DFT results

[PBEsol] orthorhombic B2GaN4Sc (space group Cmmm): N(E) within ~0.2 eV of E_F = 0.160 states/eV per atom
[r²SCAN] BaLaZn2Si2 (space group P-3m1): cell volume per atom = 24.6 A^3/atom
[r²SCAN] tetragonal MgO3Zn2 (space group I-4m2), under 10 GPa: lattice parameter a = 3.182 Å, lattice constant c = 13.19 Å, mass density = 5.051 g/cc, ⟨d_NN⟩ = 1.929 Å, shortest Zn–neighbor distance in the first coordination shell = 1.940 Å, distance from zinc to the furthest atom in its first coordination sphere = 1.942 Å
[rVV10] rhombohedral Te2V (space group R3m): cell volume per atom = 26.5 A^3/atom; vs experiment: Te2V (C2/m): volume = 24.47 Å³/atom (diffraction)
[mBEEF] rhombohedral MgO2Zn (space group R-3m): cell volume per atom = 9.6 A^3/atom
[GAM] trigonal CTaZr (space group P31m): N(E) within ~0.2 eV of E_F = 0.683 states/eV per atom
[r²SCAN] orthorhombic Al3RhTiW (space group Amm2): cell volume per atom = 14.8 A^3/atom
[PBEsol] monoclinic BaPb16Sr7 (space group Pm): cell volume per atom = 32.9 A^3/atom
[BLYP] trigonal InLuMg2Y2 (space group P-3m1), (0001) in-plane biaxial strain of +1.5%: calculated bandgap energy = 0.00 eV
[PBE0] tetragonal AlLaLi2O4 (space group I-42m), (110) in-plane biaxial strain of +0.8%: calculated E_g (direct) = 7.426 eV
[optPBE-vdW] Sr2YAuO6 (space group Fm-3m): formation energy = -2.30 eV atom⁻¹
[N12] CsAgO2 (space group Pmmm): Debye temperature from elastic wave velocities = 220.1 K
[WC] hexagonal B6Hf2Sc (space group P6/mmm): formation energy = -1.03 eV atom⁻¹
[PBEsol] tetragonal Cd3Co2Ni (space group P4/mmm): N(E) within ~0.2 eV of E_F = 1.333 states/eV per atom, spin polarization near the Fermi level = -59.21 %, isotropic shear modulus μ (Hill approximation) = 32.30 GPa, Young's modulus (Voigt–Reuss–Hill average) = 89.14 GPa, C11 = 129.2 GPa, C12 = 124.0 GPa
[TASK] tetragonal Co2GeS4 (space group I-42m): largest local spin magnetic moment μ_spin = 2.015 Bohr magnetons
[r²SCAN+D3(BJ)] trigonal Ga2S3TeTl2 (space group P3m1): cell volume per atom = 26.8 A^3/atom